Computed values

When Al₂SeSi (space group I-42d) is calculated with DFT (PBEsol), the theoretical E_g is 1.1 eV. When CdNZr₂ (space group Cmcm) is calculated with optB88-vdW, the V/N is 17 A^3/atom. We ran DFT (PBEsol) on Al₂As₂InP (space group Immm) (keeping the GaAl₂PAs₂ lattice) and found that its DOS near E_F (about ±0.2 eV) is 0.348 states/eV per atom. We ran HSE06 hybrid DFT on AlO₄W (space group C2/m) and found that its shortest Al nearest-neighbour distance is 1.886 Å and its distance from Al to its farthest first-shell neighbor is 1.914 Å. When Cu₆InSn (space group Fm-3m) is calculated with DFT (PBEsol), the DOS near E_F (about ±0.2 eV) is 0.283 states/eV per atom. We ran SevenNet-0 (machine-learned potential) on GeIr (space group P6₃/mmc) and found that its V/N is 17 A^3/atom. Experiment gives GeIr (Pnma) a volume of 15.37 Å³/atom (diffraction). When K₂O₆WZr (space group Fm-3m) is calculated with DFT (PBEsol) (remark: without LO-TO splitting), the top zone-centre optical mode is 901 1/cm. When Sc3S2 (space group R-3m) is calculated with AM05 (remark: doubtful: it includes the strain energy of another functional's geometry), the E_f is -1.5 eV per atom. When Cs₃I₅In₂ (space group C2/m) is calculated with MS0, the theoretical E_g^dir is 2.969 eV. When Na₂PtSe₂ (space group Cmc2₁) (+1.2% [010] uniaxial strain) is calculated with DFT (PBEsol), the min. optical phonon freq. at Γ (imag. as negative) is 20.86 1/cm. When Au₃CsSe₂ (space group P-3m1) (keeping the CsAu₃Te₂ lattice) is calculated with HSE06 hybrid DFT, the average nearest-neighbor distance is 2.725 Å and the mean distance d_avg of the 3 nearest atoms from the Se site is 2.438 Å. When Be₂CdHgTe₄ (space group P3m1) is calculated with TASK, the hole eff. mass (directional harmonic avg.) is 0.301 m_e. When CaRhNiGe2 (space group I-4m2) (on the lattice of CaRhNiSi2) is calculated with r2SCAN meta-GGA, the average nearest-neighbor distance is 2.505 Å and the mean distance d_avg of the 5 nearest atoms from the Ge site is 2.380 Å. We ran MACE-MPA-0 (machine-learned potential) on Ag₂S₂Se₂SiZn (space group C2) and found that its V/N is 23 A^3/atom. When chalcopyrite cadmium germanium phosphide (ε_biax = -3% in the (110) plane, all other strains zero) is calculated with HSE06 hybrid DFT, the theoretical E_g is 1.8 eV. In experiments on CdGeP2 (chalcopyrite, I-42d), the band gap is 1.72 eV (300 K, direct, undoped). When AgTi (space group Pmma) is calculated with DFT-LDA (remark: doubtful), the V/N is 16 A^3/atom. When AgTi (P4/mmm) is measured, the volume is 17.17 Å³/atom (diffraction). We ran r2SCAN meta-GGA on AlBGaInP₄ (space group Pm) and found that its min. optical phonon freq. at Γ (imag. as negative) is 67.43 1/cm. When Cd₄Mg₂S₃Se₃ (space group P3m1) (4.5 GPa) is calculated with r²SCAN-L, the theoretical E_g is 1.5 eV. We ran DFT (PBEsol) on AuGeSb (space group P3m1) and found that its DOS near E_F (about ±0.2 eV) is 0.435 states/eV per atom and its average Fermi velocity is 11.69 10⁵ m/s. When Mo₂NbTaW₈ (space group Cm) is calculated with vdW-DF3-opt2 (remark: doubtful: it includes the strain energy of another functional's geometry), the E_f is -0.1 eV per atom. We ran DFT (PBEsol) on MgGeP2 (space group I-42d) (+2.4% uniaxial strain along [001]) and found that its min. optical phonon freq. at Γ (imag. as negative) is 98.68 1/cm, its average electronic part of the relative permittivity is 9.803 and its n_∞ (orientational average) is 3.131. When BBiO₄Sr (space group C2/m) is calculated with TM (remark: doubtful: it includes the strain energy of another functional's geometry), the E_f is -2.3 eV per atom. When indium monosulfide (InS) (space group R-3m) is calculated with r²SCAN+D3(BJ), the min. optical phonon freq. at Γ (imag. as negative) is 48.33 1/cm, the isotropic average of the lattice thermal conductivity tensor at room temperature is 10.98 W/m-K, the lattice thermal conductivity perpendicular to the c axis at room temperature is 15.41 W/m-K, the κ_L along the c axis at room temperature is 2.117 W/m-K and the average lattice thermal conductivity of the isotopically pure crystal at room temperature is 11.07 W/m-K. We ran r²SCAN-L on In3GaSe3S (space group Cm) and found that its conduction-band effective mass is 0.14 m_e. We ran DFT (PBEsol) on NaNO2 (space group C2) and found that its E_f is -0.9 eV per atom. As measured, NaNO2 (Imm2) has a formation enthalpy of -86.6 kcal/mol, or -0.939 eV/atom (298 K). We ran r2SCAN meta-GGA on Sc2FePd (space group P4/mmm) and found that its unit-cell edge length a is 3.190 Å, its cell length c is 6.389 Å, its density is 6.440 g cm⁻³, its average nearest-neighbor distance is 2.731 Å and its average distance from Sc to its 13 nearest neighbors is 2.911 Å. We ran r²SCAN+rVV10 on 3R-MoSSe (space group R3m) (+0.75% equibiaxial strain in (0001)) and found that its theoretical E_g^dir is 1.603 eV. When SrThCl6 (space group R-3) is calculated with HSE06 hybrid DFT, the theoretical E_g is 6.7 eV. We ran DFT (PBEsol) on HfTi2C (space group Cmmm) and found that its V/N is 15 A^3/atom. We ran PBEsol+D3(BJ) on TiSe (space group P63/mmc) (+1% uniaxial strain along [0001], other dimensions held) and found that its DOS near E_F (about ±0.2 eV) is 0.487 states/eV per atom, its average Fermi velocity is 2.553 10⁵ m/s, its strain energy is 1.455 meV atom⁻¹ and its stress along the uniaxial loading direction (positive for tension) is 2.929 GPa. When PbSi4C5 (space group R3m) is calculated with GFN1-xTB (tight binding), the V/N is 12 A^3/atom. When magnesium cyanamide (MgCN₂) (space group R-3m) (+2% equibiaxial strain in (0001)) is calculated with DFT (PBEsol), the V/N is 11 A^3/atom.